DFT results

Compound  Space group  Case  experiment  Functional  K0 [GPa]
Al₄NiCuIr₂  C222, #21  -  -  HSE06  195
ordered Sn₀.₂₅Ge₀.₂₅Si₀.₅O₂  Cmmm, #65  -  -  PBEsol  249
Pd₆NbMg  P4/mmm, #123  -  -  PET-OMAD-S (machine-learned potential)  167
Zn₂MgSeTeS  Cm, #8  -  -  HSE06  55
Rb₂SeBr₄  I4/mmm, #139  -  -  SG4  8
RbKCa2P2  P4mm  -  -  PET-OMat-S (machine-learned potential)  23
IrCr₃Zr₂  R3̄m, #166  -  -  SevenNet-l3i5 (machine-learned potential)  183
AlMgIr₂  P4/mmm, #123  -  -  PET-OMat-S (machine-learned potential)  174
AuLiP₂  C2/m, #12  -  -  PBEsol  46
CuAu₂SbSe₄  I4̄2m, #121  -  -  PBEsol  68
CrN  P6̄m2, #187  -  CrN (Pnma): bulk modulus 262 GPa (powder, 295 K, synchrotron XRD in a diamond-anvil cell)  r²SCAN  393
pseudocubic Si₃P₄  P4̄3m, #215  -  -  PBEsol  75
HfLiRbF₆  P312, #149  -  -  PET-MAD-S 1.6 (machine-learned potential)  29
Ti4Pt4Si3Ge  P-43m  -  -  r²SCAN  177
SnMgPSb  I2₁2₁2₁, #24  -  -  PBEsol  46
Bi₂PtPdSr₂  Pc, #7  -  -  HSE06  58
SnPdBaSi₂  I4mm, #107  -  -  PBEsol  81
ZnSc4Zr  P4/mmm  -  -  PBEsol  67
MoHfTaP₃  R3, #146  -  -  PET-OMAD-S (machine-learned potential)  185
WBa₃O₆  R3̄, #148  -  -  PBEsol  89
MgBa₂F₆  I4/mmm, #139  -  -  PBEsol+D3  70
C2SiGe3  Cm  -  -  PET-OMAD-S (machine-learned potential)  121
ordered Ga₂.₅Al₀.₅N₂As  P3m1, #156  -  -  PBEsol  119
Pt₃NiW  Cm, #8  -  -  EAM (force field)  234
PbHg₃Se₄  P4̄3m, #215  -  -  GAM  31
Ga₃IrY₂  Cm, #8  -  -  PBEsol  100
Bi₃Rh₄Zr₄Sb  P4̄3m, #215  -  -  PBEsol  141
TiLa₂CaO₆  C2/m, #12  -  -  MACE-MPA-0 (machine-learned potential)  130
α-SnS  Pnma  at 3 GPa  SnS (Pnma): bulk modulus 36.6 GPa (synchrotron powder XRD under pressure)  r²SCAN  46
GaSiIO₆  P312, #149  -  -  PBEsol  219
GeAl₂ZrO₆  P3̄m1, #164  -  -  PBEsol  146
Nb₃TiC₂P₂  P3m1, #156  -  -  PBEsol  232